{"compound": "IrPt3GeSi3", "space_group": "Pm", "method": "LDA (VWN)", "calculated energy band gap [eV]": 0.00}
{"compound": "WMo2GeSi5", "space_group": "Cm", "system": "-3.6% uniaxial strain along [010], other dimensions held", "method": "r2SCAN", "calculated energy band gap [eV]": 0.00}
{"compound": "PbCdS2", "space_group": "P3m1", "system": "at 1 GPa", "method": "PBE", "calculated energy band gap [eV]": 1.21}
{"compound": "zinc-blende GaN", "space_group": "F-43m", "method": "PBE0@PBE", "calculated energy band gap [eV]": 3.88, "expt.": "band gap 3.23 eV (cubic, 300 K)"}
{"compound": "BaMn2Sb2", "space_group": "I4/mmm", "system": "-1.2% uniaxial strain along [110]", "method": "PBEsol", "remark": "not the ground state", "calculated energy band gap [eV]": 0.00, "expt.": "unstrained BaMn2Sb2 (tetragonal ThCr2Si2-type, I4/mmm): band gap 0.41 eV (four-probe electrical resistivity)"}
{"compound": "HfZr2Ti2N5", "space_group": "R3m", "system": "+1.5% biaxial strain in the (0001) plane, other dimensions held", "method": "vdW-DF-cx", "calculated energy band gap [eV]": 0.00}
{"compound": "Mo2S3Se", "space_group": "Pmm2", "method": "HSE06", "calculated energy band gap [eV]": 1.25, "expt.": "Mo2S3Se (alloy, P63/mmc): optical gap 1.79 eV (1 layer, photoluminescence)"}
{"compound": "AuSn8Sb", "space_group": "C222", "method": "vdW-DF-cx", "calculated energy band gap [eV]": 0.00}
{"compound": "CuMg4P3", "space_group": "P-6m2", "system": "at 1 GPa", "method": "revTPSS", "calculated energy band gap [eV]": 0.00}
{"compound": "cubic strontium titanium trioxide", "method": "GW (G0W0 from PBE)", "calculated energy band gap [eV]": 3.37, "expt.": "band gap 3.18 eV (cubic perovskite)"}
{"compound": "Sr2Zr2Se3Te3", "space_group": "Amm2", "method": "PBEsol", "calculated energy band gap [eV]": 0.00}
{"compound": "potassium metaniobate (KNbO3)", "space_group": "Pm", "method": "GW (G0W0 from LDA)", "calculated energy band gap [eV]": 3.32}
{"compound": "rock-salt tin monoarsenide", "method": "LDA", "calculated energy band gap [eV]": 0.00}
{"compound": "PdNiGe2", "space_group": "P21/m", "system": "+1.5% biaxial strain in the (010) plane", "method": "vdW-DF-cx", "calculated energy band gap [eV]": 0.00}
{"compound": "Sn2GeSiO8", "space_group": "Cmmm", "system": "-1.5% biaxial strain in the (010) plane", "method": "PBE0@PBE", "calculated energy band gap [eV]": 4.45}
{"compound": "SnSiGe2", "space_group": "P3m1", "system": "-1.5% uniaxial strain along [11-20]", "method": "LDA", "calculated energy band gap [eV]": 0.00}
{"compound": "Cs2NaAuCl6", "space_group": "I4/mmm", "method": "HSE06@PBE", "calculated energy band gap [eV]": 2.18}
{"compound": "NaMgAs", "space_group": "P4/nmm", "system": "+2.4% biaxial strain in the (001) plane", "method": "LDA", "calculated energy band gap [eV]": 0.72}
{"compound": "EuMnO2", "space_group": "R-3m", "method": "r²SCAN+rVV10", "remark": "not the ground state", "calculated energy band gap [eV]": 0.00}
{"compound": "TiHfCN", "space_group": "P4/mmm", "system": "+1.6% uniaxial strain along [001]", "method": "r2SCAN", "calculated energy band gap [eV]": 0.00}
{"compound": "sodium chromium oxide (NaCrO2)", "space_group": "C2/m", "system": "-1.5% uniaxial strain along [001]", "method": "PBE", "calculated energy band gap [eV]": 1.87}
{"compound": "In2GaSb3", "space_group": "P3m1", "method": "PBEsol+D3(BJ)", "calculated energy band gap [eV]": 0.00}
{"compound": "Mg4ZrSnO8", "space_group": "P2/m", "system": "+1.5% biaxial strain in the (001) plane", "method": "r2SCAN", "calculated energy band gap [eV]": 4.13}
{"compound": "BiInSe3", "system": "sheet, +1.5% biaxial strain in its plane", "method": "HSE06", "calculated energy band gap [eV]": 1.74}
{"compound": "Ti2VS4Se2", "system": "isolated sheet", "method": "PBE", "calculated energy band gap [eV]": 0.00}
{"compound": "In2GaP3", "space_group": "Imm2", "method": "LDA", "calculated energy band gap [eV]": 0.46}
{"compound": "In2SeS", "space_group": "P-6m2", "method": "GW (G0W0 from PBE)", "remark": "doubtful: differences from other cells or methods may come from unequal k-meshes, smearings or other settings", "calculated energy band gap [eV]": 1.08}
{"compound": "InGaAlN3", "space_group": "Cm", "system": "+3.38% shear strain between [001] and [010]", "method": "PBE+D3(BJ)", "calculated energy band gap [eV]": 0.96}
{"compound": "Al3BN4", "space_group": "P3m1", "system": "at 6 GPa", "method": "PBE", "calculated energy band gap [eV]": 4.44}
{"compound": "BiSb3SeTe5", "space_group": "Cm", "method": "HSE06@PBE", "remark": "doubtful: the gap is so narrow that the bands may be crossed or inverted", "calculated energy band gap [eV]": 0.02}
{"compound": "Sn2Al5", "space_group": "I4/mmm", "method": "AM05", "calculated energy band gap [eV]": 0.00}
{"compound": "Ga2AlAs3", "space_group": "Imm2", "method": "HSE06@PBE", "calculated energy band gap [eV]": 1.72}